First-principles data

We ran DFT-PBEsol on SrCaO₂ (No. 187) (uniaxial strain ∥ [11̄00]: +2%) (remark: doubtful) and found that its CBM effective mass is 0.74 m_0.

We ran PET-OMAD-S (machine-learned potential) on Zr3NbN4 (P-6m2) and found that its atomic volume is 11.4 Å^3/atom.

We ran DFT-PBEsol on Ba₂TiRuO₆ (No. 225) and found that its magnetization M is 0.20 μB/atom.

We ran PET-OMAD-S (machine-learned potential) on Nb₂Mo (No. 164) and found that its formation energy from the elements is -0.06 eV atom⁻¹.

In the lab, unstrained LaHg2 (P6/mmm) shows a volume of 25.83 Å³/atom (diffraction). When LaHg₂ (No. 191) (-3% (0001) biaxial strain) is calculated with DFT-PBEsol, the atomic volume is 24.9 Å^3/atom.

We ran HSE06+D3(BJ) on BiSbS₂I₂ (No. 31) (uniaxial strain ∥ [100]: +0.5%) and found that its calculated band gap is 2.30 eV.

When a sheet of Cr3CoS4Br4 is calculated with PBE+U, the maximum site-projected spin moment is 3.103 Bohr magnetons.

We ran DFT-PBEsol on CaMgZn4As4 (P2/m) (-3.6% biaxial strain in the (001) plane) and found that its atomic volume is 18.6 Å^3/atom.

We ran rev-vdW-DF2 on CuGaO₂ (copper gallium oxide) (No. 36) (uniaxial strain ∥ [001]: +1.6%) (remark: doubtful) and found that its mean density of states in a window of roughly ±0.2 eV centred on EF is 0.169 states/eV per atom.

We ran rigid-ion Morse (force field) on MgZn₃O₄ (No. 156) ((0001) biaxial strain, ε∥ = +1.6%, ε⊥ = 0) and found that its energy relative to the unstrained structure is 5.944 meV per atom and its average in-plane stress (σxx + σyy)/2 (tensile > 0) is 4.894 GPa.

We ran HSE06@PBE on CdHgZn₆S₈ (No. 156) (strained +6.75% in shear between [112̄0] and [11̄00]) and found that its calculated band gap is 1.71 eV.

When ScPb₂NbO₆ (No. 38) (-3% (100) biaxial strain) is calculated with DFT-PBE (remark: doubtful), the harmonic mean of the directional hole effective masses is 0.623 m_0.

We ran DFT-PBEsol on an atomically thin sheet of TlGaS₂ (thallium gallium disulfide) (remark: doubtful) and found that its VBM depth below vacuum is 5.65 eV.

We ran DFT-PBE on InGa₃Al₂N₆ (No. 115) (-0.75% (110) biaxial strain) and found that its calculated band gap is 1.40 eV.

We ran DFT-PBEsol on RbNaBi₂F₈ (No. 10) and found that its ρ_calc is 5.611 g/cc, its average nearest-neighbor distance ⟨dNN⟩ is 2.357 Å, its a-axis lattice constant is 7.143 Å, its unit cell dimension b is 4.114 Å, its c lattice constant is 7.281 Å and its β (conventional cell) is 110.2 deg.

When Sn₄S₇Te (No. 160) (+2% (0001) biaxial strain) is calculated with SevenNet-l3i5 (machine-learned potential), the atomic volume is 26.5 Å^3/atom.

When Mg₃Ag₂Se₄ (No. 215) is calculated with PET-OMat-S (machine-learned potential) (remark: without LO-TO splitting), the highest phonon wavenumber at q = 0 (without LO–TO splitting) is 268 cm-1.

We ran DFT-PBE on ZrNbGeSi (No. 160) and found that its formation energy from the elements is -0.47 eV atom⁻¹.

When Pb2SbTaO6 (Amm2) is calculated with DFT-PBEsol, the calculated band gap is 0.51 eV.

When In₃Ga₄AlTe₈ (No. 156) is calculated with PBE+D3(BJ) (remark: doubtful: the gap is so narrow that the bands may be inverted), the harmonic mean of the directional hole effective masses is 0.132 m_0.

We ran DFT-PBE on Cs₃RbCl₄ (No. 139) and found that its ρ_calc is 3.610 g/cc and its average nearest-neighbor distance ⟨dNN⟩ is 3.590 Å.

We ran DFT-PBE on CuScO₂ (copper scandium oxide) (No. 166) (lattice fixed to that of CuInO₂) (remark: without LO-TO splitting) and found that its highest phonon wavenumber at q = 0 (without LO–TO splitting) is 597 cm-1.

When Al4AsPS3 (P-6m2) is calculated with PBE+D3(BJ), the mean density of states in a window of roughly ±0.2 eV centred on EF is 0.167 states/eV per atom.

Experiment gives RbF (Fm-3m) a volume of 22.43 Å³/atom (diffraction). When rock-salt rubidium fluoride (No. 225) is calculated with PBE+D4, the atomic volume is 23.4 Å^3/atom.